First-principles data

r²SCAN predicts that AsNiPd in P-62m has a volume of 13.8 Å^3/atom. HSE06 gives As₃PdZr₂ in P-4m2 a volume of 18.7 Å^3/atom. When unstrained Ba3Lu4O9 (R3) is measured, the volume is 16.24 Å³/atom (diffraction). r²SCAN predicts that Ba3Lu4O9 in R32 (+2% biaxial strain in the (0001) plane) has a volume of 16.7 Å^3/atom. r²SCAN gives LiScNiSi in F-43m a volume of 13.1 Å^3/atom. Measurements on YVO4 (I41/amd) find a volume of 13.28 Å³/atom (diffraction). HISS+SOC predicts that wakefieldite (yttrium orthovanadate) has a volume of 13.1 Å^3/atom. rMS-RPBEl predicts that AgBa₂Sr in P4/mmm has a volume of 48.9 Å^3/atom. HSE06 predicts that ordered In₂S₂.₅Te₀.₅ in C2/m has a volume of 24.6 Å^3/atom. r²SCAN predicts that chalcopyrite Ga₀.₅Al₀.₅P (under biaxial strain of +3% in the (001) plane) has a volume of 21.0 Å^3/atom. rigid-ion Morse (force field) predicts that Ge₂O₆Zr in P-31m has a volume of 10.4 Å^3/atom. In experiments on SrSnO3 (Pnma), the volume is 13.13 Å³/atom (diffraction). MACE-MPA-0 (machine-learned potential) predicts that SrSnO₃ (strontium stannate) in R-3c has a volume of 13.7 Å^3/atom. r²SCAN gives AlBCu₂S₄ in I-4 (under biaxial strain of -0.8% in the (001) plane) a volume of 16.0 Å^3/atom. r²SCAN gives ordered In₀.₂₅Al₀.₇₅P in Amm2 a volume of 21.7 Å^3/atom. AM05 predicts that Sn5Si in P-62m has a volume of 24.3 Å^3/atom. HSE06 gives Mo₄W₅ in I4/mmm (under biaxial strain of -1% in the (100) plane) a volume of 15.4 Å^3/atom. r²SCAN predicts that TiCo2Ge in Fm-3m (-1% biaxial strain in the (110) plane) has a volume of 12.1 Å^3/atom. r²SCAN gives HInOS in P2₁/m a volume of 15.7 Å^3/atom. PET-OMat-S (machine-learned potential) gives Cs₃HgRb₃Te₃Zn₂ in Imm2 a volume of 44.3 Å^3/atom. Measurements on GaNi2Zr (Fm-3m) find a volume of 14.21 Å³/atom (diffraction). PET-OMat-S (machine-learned potential) predicts that L21 GaNi₂Zr has a volume of 14.2 Å^3/atom. HSE06 predicts that Mo₂PSi in P4mm has a volume of 13.6 Å^3/atom. PBEsol predicts that Sr4ZnCdBi4 in Cm (+1.2% biaxial strain in the (001) plane) has a volume of 33.6 Å^3/atom. vdW-DF3-opt2 gives ilmenite-type zinc metatitanate in R-3 a volume of 10.4 Å^3/atom. PET-MAD-S 1.6 (machine-learned potential) gives ordered Mg₀.₅Zn₀.₅Al₂O₄ in R3m a volume of 9.4 Å^3/atom. MS-PBEl predicts that ordered MgTe₀.₅Se₀.₅ in P4/nmm (superlattice, 4/4 stacking) has a volume of 23.9 Å^3/atom. N12 gives C₂SiTi in P3m1 (at a pressure of 9 GPa) a volume of 10.7 Å^3/atom. SevenNet-l3i5 (machine-learned potential) gives CN₃Nb₂Ta₂ in Pm a volume of 11.1 Å^3/atom. Experiment gives Cu2GeLi (Fm-3m) a volume of 12.78 Å³/atom (diffraction). LDA gives Cu₂GeLi in Fm-3m a volume of 11.7 Å^3/atom. r²SCAN predicts that IrPt₃ in Pmmm has a volume of 15.0 Å^3/atom. vdW-DF2 predicts that Hg2SiGeSe2 in Pc (remark: doubtful: it relaxed to a cell whose proportions differ from the given one's by over 8%) has a volume of 33.0 Å^3/atom. Experiment gives CaO (Fm-3m) a volume of 13.92 Å³/atom (298 K, diffraction). PBEsol gives rock-salt CaO in Fm-3m a volume of 13.5 Å^3/atom. r²SCAN gives ordered Rb₀.₂Cs₀.₄K₀.₄F in C2/m a volume of 22.8 Å^3/atom. r²SCAN predicts that RbNa2SbO4 in I-42m has a volume of 17.0 Å^3/atom. PET-OMAD-S (machine-learned potential) predicts that RuSi (ruthenium monosilicide) in Pnma has a volume of 13.2 Å^3/atom.